DFT results

Compound; Symmetry; Case; experimental value; Functional; Remark; Result
rhombohedral LiCa2AgCl6; R3, no. 146; -1% biaxial strain in the (0001) plane; -; optPBE-vdW; -; calculated VBM–CBM gap 3.75 eV
monoclinic Ti5Au7; C2/m, no. 12; -; -; MACE-MPA-0 (machine-learned potential); -; heat of formation -0.35 eV atom⁻¹
orthorhombic BaAg2ZnPb; Imm2, no. 44; -; -; r²SCAN+SOC; -; DOS near E_F (about ±0.2 eV) 0.354 states/eV per atom
MgGa2Se4; R3m; -; -; HSE; -; volume per atom 22.7 Å³ per atom
tetragonal K2SCl4Br2; I4/mmm, no. 139; -; -; GGA-PBEsol; -; volume per atom 26.5 Å³ per atom
orthorhombic BaSrRu2O6; Imm2, no. 44; +1.5% uniaxial strain along [001], other dimensions held; -; r²SCAN; -; net magnetic moment μ 0.40 μB per atom
hexagonal InTa3Bi5; P6/mmm, no. 191; -3% biaxial strain in the (10-10) plane; -; CHGNet 0.3.0 (machine-learned potential); -; "strain energy 7.453 meV per atom; mean in-plane stress σ_∥ (positive = tensile) -1.492 GPa"
GaIn4As2Sb3; I-4m2; -; -; MACE-MPA-0 (machine-learned potential); -; volume per atom 32.2 Å³ per atom
rhombohedral Ti3Mo2C2N3; R3m, no. 160; -; -; r²SCAN; -; DOS near E_F (about ±0.2 eV) 0.426 states/eV per atom
rhombohedral Li2BaCd2Ge2; R-3m, no. 166; +2% uniaxial strain along [1-100], other dimensions held; -; GGA-PBEsol; -; calculated VBM–CBM gap 0.00 eV
orthorhombic Sn5C; Fmmm, no. 69; -; -; HSE; -; calculated VBM–CBM gap 0.00 eV
triclinic Cd2Ga2Sn3; P-1, no. 2; P-1 order with 50% unlike pairs; -; HSE; -; calculated VBM–CBM gap 0.00 eV
rhombohedral Pd2Se3; R-3, no. 148; on the lattice of Pd2Te3; -; r²SCAN; -; "nearest-neighbor distance averaged over all atoms 2.608 angstrom; Se-site bond length averaged over the 4 nearest neighbours 2.673 angstrom"
ZrSe; P-62m; -; -; HSE; -; DOS near E_F (about ±0.2 eV) 0.216 states/eV per atom
HfPd2Se6; C2/m; +2% biaxial strain in the (010) plane, other dimensions held; -; r²SCAN+rVV10; -; "strain energy 4.244 meV per atom; mean in-plane stress σ_∥ (positive = tensile) 1.407 GPa"
monoclinic C7H11NO4; P2_1, no. 4; at 1 GPa; -; rVV10; -; calculated E_g (direct) 4.456 eV
tetragonal Ti2InSi; P4/mmm, no. 123; -; -; LDA; -; "DOS near E_F (about ±0.2 eV) 0.601 states/eV per atom; average electron speed at the Fermi level 3.290 10⁵ m/s"
Cu5SnSi; P4/mmm; -3% uniaxial strain along [110], other dimensions held; -; GGA-PBEsol; -; calculated VBM–CBM gap 0.00 eV
Tl2SeCl4Br2; I4/mmm; +1.5% biaxial strain in the (001) plane; -; HSE; -; "calculated E_g (direct) 3.223 eV; hole effective mass (harmonic mean over directions) 1.645 m_e; strain energy 0.624 meV per atom; mean in-plane stress σ_∥ (positive = tensile) 0.280 GPa"
monoclinic TiVPtS6; Cm, no. 8; -3% biaxial strain in the (010) plane, other dimensions held; -; LDA; -; net magnetic moment μ 0.10 μB per atom
hexagonal Mo3VS8; P6_3/mmc, no. 194; -; -; HSE12s; -; calculated VBM–CBM gap 0.00 eV
cubic Hf4IrRh3As4; P-43m, no. 215; -; -; GGA-PBEsol; doubtful: the gap is so narrow that the bands may be inverted; CBM effective mass 0.11 m_e
tetragonal CaCrRh2; P4/mmm, no. 123; at 12 GPa; -; OFR2; -; "DOS near E_F (about ±0.2 eV) 0.613 states/eV per atom; average electron speed at the Fermi level 3.890 10⁵ m/s; spin polarization near the Fermi level 30.00 %; highest spin moment of any atom 2.061 μ_B"
L12 Fe3Ga; Pm-3m; -; volume 12.45 Å³/atom (diffraction); MACE-MPA-0 (machine-learned potential); -; volume per atom 12.3 Å³ per atom